Calculated properties

Ta2PtAl3 (space group R-3m) by mBEEF → volume 15.1 Å³ per atom
BiMgPbH (space group P4/nmm, #129) by vdW-DF3-opt1 → volume 22.6 Å³ per atom
Sn3NiBa (space group I4mm, #107), -1% isotropic strain within the (001) plane by DFT (r2SCAN) → volume 25.3 Å³ per atom
PS2 (space group P21, #4) by r²SCAN+D3(BJ) → volume 22.3 Å³ per atom
Mo2RuRh3Si2 (space group I4mm), -0.8% uniaxial strain along [110] by DFT-PBEsol → volume 13.3 Å³ per atom
Y2AsN (space group P4/mmm, #123) by DFT (r2SCAN) → volume 20.0 Å³ per atom
HfLi2I6 (space group R-3, #148) by vdW-DF3-opt2 → volume 33.5 Å³ per atom
La2BCl (space group R-3m, #166) by MACE-MPA-0 (machine-learned potential) → volume 25.8 Å³ per atom
Ca4N2ClI (space group P-6m2, #187) by MACE-MPA-0+D3(BJ) (machine-learned potential) → volume 20.3 Å³ per atom
Sn3ZrO8 (space group Immm, #71) by PET-OMAD-S (machine-learned potential) → volume 12.3 Å³ per atom
L12 CuAu3, -1.5% uniaxial strain parallel to [111] by r²SCAN+D3(BJ) → volume 16.0 Å³ per atom; vs experiment: unstrained CuAu3 (Pm-3m): volume 17.07 Å³/atom (diffraction)
Ni2TaZr3 (space group Fmm2, #42) by SevenNet-0 (machine-learned potential) → volume 17.8 Å³ per atom
BaGaSi (space group P4/nmm) by hybrid DFT (HSE06) → volume 27.9 Å³ per atom
SnPdScMg (space group F-43m, #216) by DFT (r2SCAN) → volume 19.3 Å³ per atom
Au2In2Se3S (space group Pm) by PET-MAD-S 1.6+D3(BJ) (machine-learned potential) → volume 26.2 Å³ per atom
Sc2N (space group P-3m1) by rMS-RPBEl → volume 16.6 Å³ per atom